Simulation summary

## ZrCo2P2 [I4/mmm]
GGA-PBEsol results
lattice constant a: 3.660 angstrom
c: 9.284 angstrom
mass density: 7.240 g/cm³
mean nearest-neighbour distance: 2.312 angstrom

## C6H3F3 [C2/c]
HSE06+D3 results
lattice constant a: 8.049 angstrom
unit-cell edge length b: 10.83 angstrom
c: 7.313 angstrom
mass density: 1.653 g/cm³
mean nearest-neighbour distance: 1.211 angstrom
cell angle beta (conventional cell): 123.6 deg
experimental value: a = 7.424, b = 11.59, c = 7.047 Å (single crystal, 233 K, single-crystal X-ray diffraction, on the paper's own axes)

## Cr2GaC MAX phase, uniaxially strained by +1% along [0001]
r²SCAN results
lattice constant a: 2.846 angstrom
c: 12.53 angstrom
mass density: 7.020 g/cm³
mean nearest-neighbour distance: 2.129 angstrom
shortest Cr nearest-neighbour distance: 1.960 angstrom
maximum first-shell bond length around chromium: 1.960 angstrom
experimental value: unstrained Cr2GaC (MAX phase, P63/mmc): a = 2.88, c = 12.61 Å; unstrained Cr2GaC (P63/mmc): density 6.81 g/cm³ (theoretical density from lattice parameters)

## Ti2Co3Ag2 [R3m]
r²SCAN results
lattice constant a: 2.775 angstrom
c: 45.58 angstrom
mass density: 8.000 g/cm³
mean nearest-neighbour distance: 2.637 angstrom